Computed values

compound, symmetry, case, functional, remark, calculated band gap [eV], expt.
Ba₂SiN₂Cl₂, "C2/m, no. 12", at 2 GPa, PBE, doubtful, 2.7, -
SnGeSiO₆, "P2, no. 3", -, PBE, -, 2.8, -
HfZr3N4, P4/mmm, -, optB88-vdW, -, 0.0, -
SrCuNiAs₂, "I-4m2, no. 119", +1.5% uniaxial strain along [100], LDA, -, 0.0, -
AgAu₂, "Cmcm, no. 63", +0.5% biaxial strain in the (001) plane, PBE, -, 0.0, -
Cu₂WS₂Se₂, -, "nanosheet, +0.8% biaxial strain in its plane", HSEsol, "doubtful: the step to a band edge, which was taken from another method's bands, may not hold here", 2.2, -
TaZrS3Te, P3m1, on the lattice of TaMoS3Te, r2SCAN+D3(BJ)-ATM, -, 0.0, -
In₅AlP₄As₂, "Cm, no. 8", -, HSE06, -, 1.5, -
Sc₂InAl₂N₅, "R-3m, no. 166", -2.4% biaxial strain in the (11-20) plane, PBE, -, 0.8, -
CaMg2Sb2, P-3m1, +1.2% uniaxial strain along [1-100], PBE+D3, doubtful: the cell isn't fully relaxed, 0.8, -
MoSSe, -, nanosheet, PBEsol, -, 1.7, -
cubic LaCoO3, Pm-3m, at 1.5 GPa, r2SCAN, -, 0.0, LaCoO3 (R-3c) at ambient pressure: band gap 0.3 eV
GeS, "R3m, no. 160", "+2% uniaxial strain along [0001], other dimensions held", PBEsol0, -, 1.0, unstrained GeS (Pnma): band gap 1.65 eV
Ge3N4, I-43d, -, HSE06@PBE, -, 2.8, -
Sr3ZrTi2O9, P-3m1, -, r2SCAN, -, 2.7, -
NaLiClBr, "R3m, no. 160", at 1.5 GPa, optB88-vdW, -, 4.7, -
SnMgO2, Imma, -, HSE06, -, 2.6, -
AuCu₃Sn₄, "P2/m, no. 10", -, WC, -, 0.0, -
Nb₂Se₃, "P2₁/m, no. 11", -, GFN1-xTB (tight binding), -, 0.0, "band gap 0 eV (a metal, no gap)"
InGaS₂, "P-6m2, no. 187", -1.5% uniaxial strain along [0001], r2SCAN+D3(BJ), -, 1.4, -
Zn₂In₂O₅, "P6₃/mmc, no. 194", +2% biaxial strain in the (0001) plane, PBE0@PBE, -, 3.0, Zn2In2O5 (phase not stated): band gap 2.8 eV (n-type conducting)
NbW₂Mo, "Cmm2, no. 35", -, LDA (VWN), -, 0.0, -
CrNbS₄, "P-6m2, no. 187", at 8 GPa, revPBE+SOC, doubtful, 0.0, -
stishovite (SiO2), P42/mnm, at 8 GPa, BLYP+D3, -, 5.3, "SiO2 (P42/mnm) at ambient pressure: optical gap 8.75 eV (single crystal, 290 K, optical absorption threshold)"
SnSiC₂, "P-6m2, no. 187", -, GW (G0W0 from PBE), -, 0.8, -
HfSiO₄, "F-43m, no. 216", -3.6% uniaxial strain along [111], HSE06@PBE, -, 6.4, unstrained HfSiO4 (amorphous): band gap 6.0 eV
La2ScAlO6, P4/mmm, at 10 GPa, PBE, -, 3.0, -
InAu₇O₄, "C2/m, no. 12", -, PBEsol, -, 0.4, -
Al3PAs2, I-4m2, "+3.6% uniaxial strain along [001], other dimensions held", HSE06@PBE, -, 2.1, -
Ru₂Co₂Cu₃Al₇, "P4mm, no. 99", +2.4% biaxial strain in the (001) plane, AM05, -, 0.0, -
MoS₂, -, nanosheet, PBE0@PBE, -, 3.0, -
HgCl, "I4/mmm, no. 139", on the lattice of HgBr, GLLB-SC, -, 4.3, unstrained HgCl (I4/mmm): band gap 3.5 eV